Simulation summary

| crystal | space group | functional | volume at 300 K with vibrations by r2SCAN [Å³ per atom] | measured |
|---|---|---|---|---|
| Pt5Fe | Cmmm, no. 65 | r²SCAN, at 300 K with vibrations | 15.03 | - |
| Hf8C5 | R-3m, no. 166 | r²SCAN, at 300 K with vibrations | 15.34 | - |
| V2NaO4 | Pmmn, no. 59 | r²SCAN, at 300 K with vibrations | 12.00 | V2NaO4 (C2/c): volume = 11.58 Å³/atom (293 K, diffraction) |
| InBaO3 | Pm-3m, no. 221 | r²SCAN, at 300 K with vibrations | 15.42 | - |
| Ca2RuO4 | P21/c | r²SCAN, at 300 K with vibrations | 12.67 | Ca2RuO4 (Pbca): volume = 12.69 Å³/atom (diffraction) |
| Ta2N | P-31m | r²SCAN, at 300 K with vibrations | 13.37 | - |
| Ga2Ca5Sb6 | Pbam, no. 55 | r²SCAN+rVV10, at 300 K with vibrations | 29.14 | - |
| MnSe2O6 | P2_1/c, no. 14 | r²SCAN, at 300 K with vibrations | 14.15 | - |